{"formula": "CaO₃Zr", "sg": "I4/mcm, No. 140", "xc": "PBE", "energy relative to the Pm-3m structure [meV/atom]": -112.0}
{"formula": "tetragonal O₃PbTi", "sg": "P4mm, No. 99", "xc": "SevenNet-l3i5 (machine-learned potential)", "remark": "doubtful: it relaxed to a cell whose proportions differ from the given one's by over 8%", "energy relative to the Pm-3m structure [meV/atom]": -42.33}
{"formula": "Bi", "sg": "P6₃/mmc, No. 194", "xc": "r2SCAN", "remark": "doubtful: it includes the strain energy of another functional's geometry", "energy relative to the Pm-3m structure [meV/atom]": 174.3}
{"formula": "Sb", "sg": "P4/mmm, No. 123", "xc": "PET-OMat-S (machine-learned potential)", "energy relative to the Pm-3m structure [meV/atom]": 0.00}
{"formula": "cubic perovskite HfO₃Pb", "case": "starting symmetry: Pmmm", "xc": "SevenNet-0 (machine-learned potential)", "energy relative to the Pm-3m structure [meV/atom]": 0.00}
{"formula": "Br₃CsHg", "sg": "P6₃/mmc, No. 194", "xc": "r2SCAN", "remark": "doubtful: it includes the strain energy of another functional's geometry", "energy relative to the Pm-3m structure [meV/atom]": -1.35}
{"formula": "perovskite BaO₃Sn", "case": "initial space group P4mm", "xc": "PBEsol", "energy relative to the Pm-3m structure [meV/atom]": 0.00, "Poisson's ratio (Hill average)": 0.234, "longitudinal speed of sound in a polycrystal [km/s]": 6.238, "transverse speed of sound in a polycrystal [km/s]": 3.676, "elastic Debye temperature [K]": 501.8, "expt.": "Poisson's ratio = 0.221 (polycrystal, 95% dense, ultrasonic pulse-echo), longitudinal speed of sound = 6.373 km/s (polycrystal, 95% dense, ultrasonic pulse-echo), transverse speed of sound = 3.814 km/s (polycrystal, 95% dense, ultrasonic pulse-echo), Debye temperature = 522 K (cubic, ceramic, from elastic constants)"}
{"formula": "KNbO₃", "sg": "Amm2, No. 38", "case": "starting from the Pm structure", "xc": "MACE-MPA-0 (machine-learned potential)", "energy relative to the Pm-3m structure [meV/atom]": -12.54}